Calculated properties

Task: estimate the r2SCAN+U result for K2Fe2O3 (P21/c).
Answer: calculated band gap 1.34 eV

Task: estimate the r2SCAN+rVV10 result for Y₂RuO₇ (P4/mbm).
Answer: calculated band gap 0.00 eV

Q: What does r2SCAN+U give for NiFe₂SiO₆ (Pna2₁)?
A: The calculated band gap is 2.23 eV.

When Ba2ScSbO6 (Fm-3m) is measured, the band gap is 4.2 eV (powder, diffuse reflectance).
Task: estimate the HSE06 result for Ba2ScSbO6 (Fm-3m).
Answer: calculated band gap 5.35 eV

Task: estimate the r2SCAN result for NdFeSi (P4/nmm) (remark: 4f levels left out).
Answer: calculated band gap 0.00 eV

Q: What does r2SCAN+rVV10 give for GaCrMoTe₄ (P1̄)?
A: The calculated band gap is 0.00 eV.

Task: estimate the r2SCAN result for CaPd₆TiSe₂S₆ (R3̄).
Answer: calculated band gap 0.00 eV

Experimentally, AgF2 (alpha-AgF2, Pbca) has a band gap of 2.2 eV (ceramic, spectroscopic ellipsometry).
Q: What does PBE0 give for AgF2 (P41212)?
A: The calculated band gap is 3.45 eV.

Task: estimate the r2SCAN+rVV10 result for chalcopyrite ZnSnN₂.
Answer: calculated band gap 0.38 eV

When SbTeI (phase not stated) is measured, the optical gap is 1.25 eV (along c, E parallel to c).
Task: estimate the r2SCAN+rVV10 result for SbTeI (C2/m).
Answer: calculated band gap 0.92 eV

Q: What does r2SCAN+rVV10 give for LiY₂TaS₆ (P2₁/c) (without spin polarization)?
A: The calculated band gap is 1.18 eV.

Task: estimate the GW (G₀W₀@r2SCAN) result for KTaS₄ (P1) (start: r²SCAN).
Answer: calculated band gap 2.68 eV